Calculated properties

alacranite (As₈S₉) / a fit to the RPA's screening (on r2SCAN's bands) / inverse range of the screening: 1.21 Å⁻¹
TiPd₃ intermetallic (No. 194), (10-13) facet / DFT-r2SCAN / surface energy: 1.87 J/m2
hexagonal close-packed platinum / DFT-r2SCAN / volume: 15.4 Å³/atom [expt.: Pt (Fm-3m): volume 15.09 Å³/atom (diffraction)]
L10 iron palladium, (201) facet / DFT-r2SCAN / work function: 4.36 eV
Sr₂As₇I (No. 11) / DFT-r2SCAN / volume: 28.3 Å³/atom
hafnium niobium carbide HfNb₂C₂ (No. 71) / DFT-r2SCAN / formation energy: -0.74 eV/atom
pyrite-type MgSe₂ / r2SCAN+rVV10 / formation energy: -1.00 eV/atom
V5Ge3 (P63/mcm), (10-10) surface / DFT-r2SCAN / surface energy: 2.00 J/m2
KZr2O2N (P63/mmc), no spin / DFT-r2SCAN / computed band gap: 0.00 eV
barium lanthanum platinum silicide BaLaPt₂Si₆ (No. 38) / DFT-r2SCAN / magnetic moment: 0.00 μB/atom
MgAl₂SiN₄ (No. 4), (101) facet / DFT-r2SCAN / adsorption energy of whole CH4 in r2SCAN: -0.27 eV
RhSiSe3 (R-3), interstitial H / the study of a defect in HSE06 (with r2SCAN+rVV10's lattice and size correction) / defect's donor level by HSE06, below the conduction-band bottom: 0.71 eV / defect's acceptor level by HSE06, above the valence-band top: 0.83 eV / defect's deepest level by HSE06, from the nearer band edge: 0.71 eV / formation energy of interstitial H⁺ at the valence-band top, from H2 gas, by HSE06: 0.76 eV
Ag₂HgSnSe₂S₂ (No. 5) / G0W0 with spin-orbit coupling / computed band gap: 0.54 eV
LaPrHo₂Sb₂Se₂ (No. 139) / DFT-PBEsol / formation energy: -1.53 eV/atom
NaAgGeF₆ (No. 150) / DFT-HSE06 / formation energy: -2.42 eV/atom
NaSbSe₂ (No. 15) / r2SCAN+rVV10 / density: 4.74 g/cm³ / energy above competing phases: -56 meV/atom / cohesive energy: 3.08 eV/atom [expt.: NaSbSe2 (β, NaCl type, high-temperature modification, Fm-3m): density 4.73 g/cm³ (X-ray density)]
AgCuZnSiS₄ (No. 7), (010) facet / the study of adsorption in HSE06 (starting from r2SCAN's structures) / adsorption energy of CO by HSE06: -0.45 eV
SrTe₂O₇ (No. 13) / DFT-r2SCAN / volume: 13.7 Å³/atom
lithium pertechnetate (No. 2) / DFT-r2SCAN / bulk modulus: 28 GPa
Fe₁₂GeSi₈Te₃ (No. 99) / DFT-r2SCAN / volume: 14.7 Å³/atom
Bi2MoO6 (Pca21) / G0W0@r2SCAN (with r2SCAN's spin-orbit coupling added) / computed least direct gap by G0W0 with spin-orbit coupling: 3.66 eV / computed excess of the least direct gap over the band gap by G0W0 with spin-orbit coupling: 0.05 eV
Ba₂AlSbTe₂ (No. 62) / r2SCAN+rVV10 / volume: 35.9 Å³/atom
LiTlAgInSe₄ (No. 82) / an optimally tuned hybrid with spin-orbit coupling / computed band gap: 1.40 eV
ReRh intermetallic (No. 62) / DFT-r2SCAN / root-mean-square Fermi velocity: 4.05 10⁵ m/s / plasma frequency along a: 4.56 eV / plasma frequency along b: 3.92 eV / plasma frequency along c: 3.83 eV